MgCdZnO3 (space group Cm), +1% uniaxial strain along [001] by PBEsol → a-axis lattice constant 11.08 Å, lattice parameter b 3.309 Å, c-axis lattice parameter 4.769 Å, mass density 5.258 g cm⁻³, mean nearest-neighbour distance 2.006 Å, distance from oxygen to the closest atom in its first coordination shell 1.964 Å
Ag2Co2MgMn (space group P2_1/m) by PBEsol → a-axis lattice constant 5.321 Å, lattice parameter b 3.924 Å, c-axis lattice parameter 8.052 Å, mass density 8.226 g cm⁻³, mean nearest-neighbour distance 2.473 Å, β angle of the conventional unit cell 97.45 degrees
zinc blende GeSi by PBEsol → a-axis lattice constant 5.557 Å, mass density 3.898 g cm⁻³, mean nearest-neighbour distance 2.406 Å, distance from germanium to the closest atom in its first coordination shell 2.406 Å, longest Ge bond length in the first coordination shell 2.406 Å
inverse perovskite strontium lithium hydride (space group Pm-3m) by PBEsol → a-axis lattice constant 3.755 Å, mass density 3.062 g cm⁻³, mean nearest-neighbour distance 2.033 Å; vs expt.: a = 3.833 Å, density = 2.877 g/cm³ (perovskite, X-ray powder diffraction)
Ge2SSe (space group P2_1/m) by rev-vdW-DF2 → a-axis lattice constant 4.353 Å, lattice parameter b 3.794 Å, c-axis lattice parameter 10.79 Å, mass density 4.776 g cm⁻³, mean nearest-neighbour distance 2.493 Å, β angle of the conventional unit cell 90.50 degrees
SnGeO2 (space group Cm) by rev-vdW-DF2 → a-axis lattice constant 4.879 Å, lattice parameter b 4.704 Å, c-axis lattice parameter 11.59 Å, mass density 5.580 g cm⁻³, mean nearest-neighbour distance 1.988 Å, β angle of the conventional unit cell 91.02 degrees
Co3NiSi8 (space group C2/m), [001] axis strained uniaxially by -1.2% by PBE → a-axis lattice constant 12.68 Å, lattice parameter b 3.822 Å, c-axis lattice parameter 6.505 Å, mass density 4.926 g cm⁻³, mean nearest-neighbour distance 2.313 Å, distance from nickel to the closest atom in its first coordination shell 2.343 Å
WNb2VO8 (space group Pm), -1.5% uniaxial strain along [100] by PBEsol → a-axis lattice constant 4.745 Å, lattice parameter b 2.861 Å, c-axis lattice parameter 9.727 Å, mass density 6.900 g cm⁻³, mean nearest-neighbour distance 1.967 Å, distance from oxygen to the closest atom in its first coordination shell 1.906 Å
α-titanium by PBEsol → a-axis lattice constant 2.897 Å, c-axis lattice parameter 4.578 Å, mass density 4.779 g cm⁻³, mean nearest-neighbour distance 2.835 Å, distance from titanium to the closest atom in its first coordination shell 2.835 Å, longest Ti bond length in the first coordination shell 2.897 Å; vs expt.: a = 2.95, c = 4.683 Å (α, hcp, commercially pure), density = 4.508 g/cm³ (α (hcp), 298 K)
NbTe4 (space group P4/mcc) by PBEsol → a-axis lattice constant 6.497 Å, c-axis lattice parameter 6.770 Å, mass density 7.012 g cm⁻³, mean nearest-neighbour distance 2.867 Å; vs expt.: a = 6.499, c = 6.837 Å (tP10 subcell, subcell of the true structure)
body-centered tetragonal zinc oxide, under biaxial strain of +1% in the (001) plane by PBE → a-axis lattice constant 5.679 Å, c-axis lattice parameter 3.256 Å, mass density 5.149 g cm⁻³, mean nearest-neighbour distance 1.977 Å, distance from zinc to the closest atom in its first coordination shell 1.977 Å, longest Zn bond length in the first coordination shell 2.046 Å; vs expt.: unstrained ZnO (zincite, P63mc): density = 5.66 g/cm³ (293 K)
HfZr (space group P-6m2), at p = 3 GPa by PBEsol → a-axis lattice constant 3.140 Å, c-axis lattice parameter 5.027 Å, mass density 10.43 g cm⁻³, mean nearest-neighbour distance 3.099 Å, closest interatomic contact involving zirconium 3.099 Å
tetragonal pentatantalum trisilicide by PBE → a-axis lattice constant 6.561 Å, c-axis lattice parameter 11.95 Å, mass density 12.78 g cm⁻³, mean nearest-neighbour distance 2.575 Å; vs expt.: a = 6.516, c = 11.873 Å (experimental value quoted from Jiang and Junru 1988), density = 13.3 g/cm³ (β, Si3W5 type)
cubic indium arsenide (space group F-43m) by PBEsol → a-axis lattice constant 6.088 Å, mass density 5.587 g cm⁻³, mean nearest-neighbour distance 2.636 Å, distance from indium to the closest atom in its first coordination shell 2.636 Å, longest In bond length in the first coordination shell 2.636 Å; vs expt.: a = 6.058 Å (cubic), density = 5.67 g/cm³ (cubic, 298 K)
permingeatite (Cu3SbSe4) by r2SCAN → a-axis lattice constant 5.665 Å, c-axis lattice parameter 11.29 Å, mass density 5.758 g cm⁻³, mean nearest-neighbour distance 2.426 Å, distance from selenium to the closest atom in its first coordination shell 2.399 Å, longest Se bond length in the first coordination shell 2.610 Å; vs expt.: a = 5.654, c = 11.256 Å (tetragonal), density = 5.77 g/cm³
FeB-type NiY, under biaxial strain of -1.6% in the (001) plane by PBEsol → a-axis lattice constant 6.921 Å, lattice parameter b 4.009 Å, c-axis lattice parameter 5.503 Å, mass density 6.421 g cm⁻³, mean nearest-neighbour distance 2.642 Å, distance from yttrium to the closest atom in its first coordination shell 2.807 Å; vs expt.: NiY (Pnma): a = 7.12 Å (single crystal, single-crystal rotation and Weissenberg X-ray photographs, on the paper's own axes)
rhombohedral Bi2Se3 (space group R-3m) by PBE+D3(BJ) → a-axis lattice constant 4.145 Å, c-axis lattice parameter 28.42 Å, mass density 7.714 g cm⁻³, mean nearest-neighbour distance 2.906 Å, distance from bismuth to the closest atom in its first coordination shell 2.865 Å, longest Bi bond length in the first coordination shell 3.069 Å; vs expt.: a = 4.14, c = 28.701 Å (rhombohedral, 300 K, hexagonal setting, powder XRD), density = 7.7 g/cm³ (293 K)
mercury(I) tellurite (space group Pma2) by rVV10 → a-axis lattice constant 11.52 Å, lattice parameter b 5.904 Å, c-axis lattice parameter 3.592 Å, mass density 7.840 g cm⁻³, mean nearest-neighbour distance 2.030 Å; vs expt.: a = 10.576, b = 5.958, c = 3.749 Å (diffraction, on the paper's own axes), density = 8.108 g/cm³ (magnolite, calculated from X-ray cell)
MnAu2 (space group I4/mmm) by PBEsol → a-axis lattice constant 3.341 Å, c-axis lattice parameter 8.597 Å, mass density 15.54 g cm⁻³, mean nearest-neighbour distance 2.738 Å; vs expt.: a = 3.37 Å (MoSi2 type), density = 15.33 g/cm³ (body-centred tetragonal, powder, Debye-Scherrer X-ray diffraction)
Ho2Gd3Ga3 (space group P63/mcm) by PBE+U → a-axis lattice constant 8.748 Å, c-axis lattice parameter 6.425 Å
O6TiY3 (space group P-62m), under biaxial strain of +2% in the (0001) plane by r2SCAN → a-axis lattice constant 6.965 Å, c-axis lattice parameter 4.172 Å, mass density 3.890 g cm⁻³, mean nearest-neighbour distance 2.068 Å, distance from titanium to the closest atom in its first coordination shell 1.902 Å, longest Ti bond length in the first coordination shell 2.086 Å
Ge5Si3 (space group R3m), under biaxial strain of +1.5% in the (0001) plane by LDA → a-axis lattice constant 3.976 Å, c-axis lattice parameter 76.23 Å, mass density 4.272 g cm⁻³, mean nearest-neighbour distance 2.397 Å, distance from silicon to the closest atom in its first coordination shell 2.350 Å, longest Si bond length in the first coordination shell 2.417 Å
lithium hexafluorozirconate (space group P-31m), under biaxial strain of -0.5% in the (0001) plane by PBEsol → a-axis lattice constant 4.948 Å, c-axis lattice parameter 4.655 Å, mass density 3.686 g cm⁻³, mean nearest-neighbour distance 2.012 Å, distance from fluorine to the closest atom in its first coordination shell 2.011 Å, longest F bond length in the first coordination shell 2.018 Å; vs expt.: unstrained Li2ZrF6 (P-31m): a = 4.97, c = 4.66 Å
potassium telluride (space group Fm-3m) by r2SCAN → a-axis lattice constant 8.186 Å, mass density 2.492 g cm⁻³, mean nearest-neighbour distance 3.545 Å, distance from tellurium to the closest atom in its first coordination shell 3.545 Å, longest Te bond length in the first coordination shell 3.545 Å; vs expt.: a = 8.168 Å (antifluorite), density = 2.52 g/cm³ (fluorite, pycnometric)
O9Pb2V3 (space group Cc) by PBE+U → a-axis lattice constant 7.781 Å, lattice parameter b 16.63 Å, c-axis lattice parameter 7.206 Å, β angle of the conventional unit cell 119.8 degrees
LaYAl2S6 (space group R32), -1.2% biaxial strain in the (0001) plane by PBEsol → a-axis lattice constant 6.594 Å, c-axis lattice parameter 15.32 Å, mass density 4.095 g cm⁻³, mean nearest-neighbour distance 2.433 Å, distance from yttrium to the closest atom in its first coordination shell 2.661 Å, longest Y bond length in the first coordination shell 2.661 Å
columbite magnesium niobate by PBEsol → a-axis lattice constant 14.20 Å, lattice parameter b 5.700 Å, c-axis lattice parameter 5.014 Å, mass density 5.011 g cm⁻³, mean nearest-neighbour distance 1.891 Å; vs expt.: a = 14.188, b = 5.7, c = 5.033 Å (diffraction, on the paper's own axes), density = 5.04 g/cm³ (columbite)
GeN8Si5 (space group I-4) by PBE → a-axis lattice constant 6.536 Å, c-axis lattice parameter 6.585 Å, mass density 3.838 g cm⁻³, mean nearest-neighbour distance 1.758 Å
GaLu6Ni2 (space group Immm) by PBE → a-axis lattice constant 9.066 Å, lattice parameter b 9.289 Å, c-axis lattice parameter 9.723 Å
KInCr2F10 (space group Pmma) by PBE+U → a-axis lattice constant 7.749 Å, lattice parameter b 7.661 Å, c-axis lattice parameter 6.444 Å
Ge3Pt4Si (space group Pm), under biaxial strain of -1% in the (010) plane by PBEsol → a-axis lattice constant 5.651 Å, lattice parameter b 3.716 Å, c-axis lattice parameter 5.997 Å, mass density 13.53 g cm⁻³, mean nearest-neighbour distance 2.459 Å, distance from silicon to the closest atom in its first coordination shell 2.396 Å
WMoCSi (space group Pmm2), -0.5% biaxial strain in the (100) plane by PBE → a-axis lattice constant 2.957 Å, lattice parameter b 3.044 Å, c-axis lattice parameter 5.743 Å, mass density 10.27 g cm⁻³, mean nearest-neighbour distance 2.290 Å, distance from molybdenum to the closest atom in its first coordination shell 2.213 Å